When rhombohedral ZrSiC2 in R3m (uniaxially strained by -0.8% along [0001]) is calculated with PBE, the average volume per atom is 13.3 Å^3/atom. When L12 GaFe3 is calculated with PBE, the formation enthalpy is -0.13 eV per atom. When SiGe7 in Cm (+1% biaxial strain in the (010) plane) is calculated with Tersoff (force field), the average volume per atom is 22.6 Å^3/atom. We ran r²SCAN on trigonal Al2CuAu in P-3m1 and found that its density of electronic states g(E) within roughly 0.2 eV on either side of the Fermi level is 0.362 states/eV per atom and its average electron speed at the Fermi level is 10.20 10⁵ m/s. We ran MACE-MPA-0 (machine-learned potential) on monoclinic Al3GaZn6O12 in Cm and found that its formation enthalpy is -2.09 eV per atom. We ran HSE06@PBE on trigonal Ga3PAs2 in P3m1 (33% unlike-species pairs, P3m1 ordering) and found that its computed minimum direct band gap is 1.449 eV. When hexagonal Cr3Te2Se in P-6m2 is calculated with PBEsol, the density of electronic states g(E) within roughly 0.2 eV on either side of the Fermi level is 0.456 states/eV per atom, the spin polarisation in the vicinity of the Fermi level is 58.89 % and the largest on-site spin moment is 3.801 Bohr magnetons. When B1 CaS (pressurized to 0.5 GPa) is calculated with PW91, the average volume per atom is 23.1 Å^3/atom. In experiments on CaS (Fm-3m) at ambient pressure, the volume is 23.03 Å³/atom (diffraction). When Fe3CoPt4Ni4 in Pmm2 is calculated with EAM (force field), the lowest zone-center optical phonon frequency (negative if imaginary) is 65.50 cm^-1. We ran r²SCAN on monoclinic Mo5W in C2/m (biaxial ε_∥ = +3%, (100) plane) and found that its distance from tungsten to the furthest atom in its first coordination sphere is 2.815 angstrom and its strain along the (100) plane normal is -2.448 %. When orthorhombic Al3WN2 in Imm2 is calculated with PET-MAD-S 1.6 (machine-learned potential) (remark: doubtful: it relaxed to a cell whose proportions differ from the given one's by over 8%), the lowest zone-center optical phonon frequency (negative if imaginary) is 186.3 cm^-1. When hexagonal B3Ta3N8 in P-6 is calculated with r²SCAN (remark: doubtful), the hole effective mass (harmonic mean over directions) is 1.345 m₀.